With DFT-PBEsol, we obtain for Ge2 Ru3 Si1 Ta3 (P-6, no. 174) a cell volume per atom of 15 Å3/atom.

With MACE-MPA-0 (machine-learned potential), we obtain for Mg4CuO5 (I4/m) a cell volume per atom of 10 Å3/atom.

With DFT-PBEsol, we obtain for Nb1 O4 V1 (I-4m2, no. 119) (biaxially strained by +0.5% in the (100) plane) a cell volume per atom of 12 Å3/atom.

Calculations on Co1 Cu2 S4 Sn1 (Fmm2, no. 42) (+3% [001] uniaxial strain) with DFT-PBEsol yield a cell volume per atom of 19 Å3/atom. Experimentally, unstrained Co1 Cu2 S4 Sn1 (I-42m) has a volume of 19.63 Å³/atom (diffraction).

Calculations on MgZn3O4 (Pmm2) (at 10 GPa) with DFT-PBE yield a cell volume per atom of 12 Å3/atom.

With DFT-PBEsol, we obtain for As1 Ca4 O1 Sb1 (I4mm, no. 107) a cell volume per atom of 24 Å3/atom.

With DFT-PBE, we obtain for Au1 Ir1 Ni2 (Pmmm, no. 47) a cell volume per atom of 14 Å3/atom.

With DFT-PBE, we obtain for Bi-II a cell volume per atom of 34 Å3/atom. Measurements on Bi (R-3m) find a volume of 35.07 Å³/atom (78 K, diffraction).

Calculations on As4PI (P4mm) with optB88-vdW yield a cell volume per atom of 25 Å3/atom.

Calculations on HfSi2O6 (C2) with PET-OMAD-S (machine-learned potential) yield a cell volume per atom of 16 Å3/atom.

Calculations on O2 Si1 (Pna21, no. 33) with vdW-DF2 yield a cell volume per atom of 14 Å3/atom. As measured, O2 Si1 (P3121) has a volume of 12.58 Å³/atom (diffraction).

Calculations on Ca1 O6 Sr1 Ti2 (P4mm, no. 99) with rigid-ion Morse (force field) (remark: doubtful) yield a cell volume per atom of 12 Å3/atom.

With SevenNet-l3i5 (machine-learned potential), we obtain for Sr4AuInN2 (Amm2) a cell volume per atom of 25 Å3/atom.

With PET-OMat-S+D3(BJ) (machine-learned potential), we obtain for ordered SnS1.5Se0.5 (P3m1, no. 156) (biaxially strained by -2% in the (0001) plane) a cell volume per atom of 23 Å3/atom.

With MACE-MPA-0 (machine-learned potential), we obtain for N5 Nb3 Ta1 Ti1 (R3m, no. 160) (at 4 GPa) a cell volume per atom of 11 Å3/atom.

With DFT (LDA), we obtain for As1 B1 Ga1 N1 (R3m, no. 160) (at 2 GPa) a cell volume per atom of 12 Å3/atom.

Calculations on O2 Sn1 Zn1 (P4mm, no. 99) (at 1 GPa) with PET-OMat-S+D3(BJ) (machine-learned potential) yield a cell volume per atom of 16 Å3/atom.

With PET-MAD-S 1.6 (machine-learned potential), we obtain for In1 N1 Zn2 (Cmcm, no. 63) a cell volume per atom of 16 Å3/atom.

With DFT-r2SCAN, we obtain for O10 Sn3 Zr2 (Cmmm, no. 65) a cell volume per atom of 12 Å3/atom.

Calculations on WMo (Cmmm) (-0.75% biaxial strain in the (010) plane) with DFT-PBE yield a cell volume per atom of 16 Å3/atom.

Calculations on Ca2HgH6 (I4/mmm) with DFT-PBEsol yield a cell volume per atom of 11 Å3/atom.

Calculations on rock-salt SnAs (Fm-3m, no. 225) with DFT-r2SCAN yield a cell volume per atom of 24 Å3/atom.

With PET-MAD-S 1.6 (machine-learned potential), we obtain for Li6MgCl8 Suzuki phase a cell volume per atom of 18 Å3/atom.

Calculations on Cs3BrI2 (P4/mmm) (+0.5% biaxial strain in the (001) plane) with DFT (LDA) yield a cell volume per atom of 41 Å3/atom.